{"compound": "Sn3Si4C2Ge5", "space_group": "R3m", "method": "DFT-LDA", "average volume per atom [Å3/atom]": 20.6}
{"compound": "WNb2S4Se2", "space_group": "P3m1", "system": "under biaxial strain of +1.5% in the (0001) plane", "method": "GFN1-xTB (tight binding)", "remark": "doubtful: it relaxed to a cell whose proportions differ from the given one's by over 8%", "average volume per atom [Å3/atom]": 17.9}
{"compound": "Ba2CdSn2O7", "space_group": "I4/mmm", "system": "at 10 GPa", "method": "GGA-PBEsol", "average volume per atom [Å3/atom]": 13.8}
{"compound": "tin telluride", "space_group": "P63/mmc", "method": "r²SCAN-L", "average volume per atom [Å3/atom]": 33.3, "experiment": "SnTe (Fm-3m): volume = 31.45 Å³/atom (diffraction)"}
{"compound": "Ti3Ni4", "space_group": "R-3", "system": "P = 12 GPa", "method": "MEAM (force field)", "average volume per atom [Å3/atom]": 12.2, "experiment": "Ti3Ni4 (R-3) at ambient pressure: volume = 13.03 Å³/atom (293 K, diffraction)"}
{"compound": "HfSeTe", "space_group": "C2", "method": "rev-vdW-DF2", "remark": "doubtful: it relaxed to a cell whose proportions differ from the given one's by over 8%", "average volume per atom [Å3/atom]": 28.8}
{"compound": "Sc2Rh4CdAl", "space_group": "P4/mmm", "method": "vdW-DF3-opt1", "average volume per atom [Å3/atom]": 15.4}
{"compound": "NaLiBeGeSe4", "space_group": "I-4", "method": "PET-MAD-S 1.6 (machine-learned potential)", "average volume per atom [Å3/atom]": 23.1}
{"compound": "Sr2SnP2", "space_group": "Immm", "method": "GGA-PBEsol", "average volume per atom [Å3/atom]": 24.7}
{"compound": "AuAg", "space_group": "Pm-3m", "method": "WC", "average volume per atom [Å3/atom]": 17.3}
{"compound": "TlYbF3", "space_group": "Pm-3m", "method": "GGA-PBEsol", "remark": "doubtful: two programs disagree under PBEsol", "average volume per atom [Å3/atom]": 16.3}
{"compound": "FeAu", "space_group": "Pm-3m", "method": "GGA-PBEsol", "remark": "not the ground state", "average volume per atom [Å3/atom]": 14.5}
{"compound": "Y3Rh2NiIn3", "space_group": "P-62m", "method": "PET-OMat-S (machine-learned potential)", "average volume per atom [Å3/atom]": 21.0}
{"compound": "In6P4AsSb", "space_group": "P3m1", "system": "under biaxial strain of -1% in the (0001) plane", "method": "rMS-RPBEl", "average volume per atom [Å3/atom]": 27.8}
{"compound": "V2MoSe6", "space_group": "P1", "system": "Cm atomic arrangement", "method": "rVV10", "average volume per atom [Å3/atom]": 21.1}
{"compound": "TaAg5", "space_group": "C2/m", "method": "r²SCAN", "average volume per atom [Å3/atom]": 17.2}
{"compound": "Na2In2S3Te", "space_group": "C2", "method": "HSE", "average volume per atom [Å3/atom]": 29.0}
{"compound": "BaBiCuTe3", "space_group": "Cmcm", "method": "GGA-PBEsol", "average volume per atom [Å3/atom]": 30.6}
{"compound": "Zr6GeSi", "space_group": "P-6m2", "method": "PET-OMAD-S (machine-learned potential)", "average volume per atom [Å3/atom]": 19.5}
{"compound": "TaNb3S8", "space_group": "Imm2", "system": "P = 3 GPa", "method": "rev-vdW-DF2", "average volume per atom [Å3/atom]": 17.9}
{"compound": "Cd5Hg2Te7", "space_group": "R3m", "system": "under biaxial strain of +3% in the (0001) plane", "method": "PET-MAD-S 1.6 (machine-learned potential)", "average volume per atom [Å3/atom]": 36.6}
{"compound": "Ta3Cr5", "space_group": "Cmmm", "system": "uniaxially strained by +3% along [010]", "method": "OFR2", "average volume per atom [Å3/atom]": 13.7}
{"compound": "C40 chromium disilicide", "system": "under biaxial strain of +0.75% in the (0001) plane", "method": "GGA-PBEsol", "average volume per atom [Å3/atom]": 11.7, "experiment": "unstrained CrSi2 (P6422): volume = 12.02 Å³/atom (diffraction)"}
{"compound": "C24H16F4I2N2", "space_group": "P-1", "system": "uniaxially strained by -1.2% along [010]", "method": "rVV10", "average volume per atom [Å3/atom]": 11.1, "experiment": "unstrained C24H16F4I2N2 (P-1): volume = 11.66 Å³/atom (173 K, diffraction)"}
{"compound": "AlAsSiS", "space_group": "P3m1", "method": "DFT-LDA", "average volume per atom [Å3/atom]": 21.7}
{"compound": "Ni4Ag3", "space_group": "I4/mmm", "method": "PET-OMat-S (machine-learned potential)", "average volume per atom [Å3/atom]": 13.7}
{"compound": "Fe8Co3Pt2Ni3", "space_group": "Amm2", "system": "under biaxial strain of +0.8% in the (100) plane", "method": "PET-OMat-S (machine-learned potential)", "average volume per atom [Å3/atom]": 12.1}
{"compound": "Lu2Pt5Si2", "space_group": "P4/mmm", "method": "HSE", "average volume per atom [Å3/atom]": 16.7}
{"compound": "PdAg3", "space_group": "P63/mmc", "method": "vdW-DF2", "average volume per atom [Å3/atom]": 19.1}
{"compound": "Cs2MnCl5Br", "space_group": "I4mm", "system": "moments aligned in the same direction", "method": "GGA-PBEsol", "average volume per atom [Å3/atom]": 29.4}
{"compound": "CdAsP", "space_group": "C2", "method": "SCAN+rVV10", "average volume per atom [Å3/atom]": 21.0}
{"compound": "RuRhCo2Al4", "space_group": "I4/mmm", "method": "HSE", "average volume per atom [Å3/atom]": 12.2}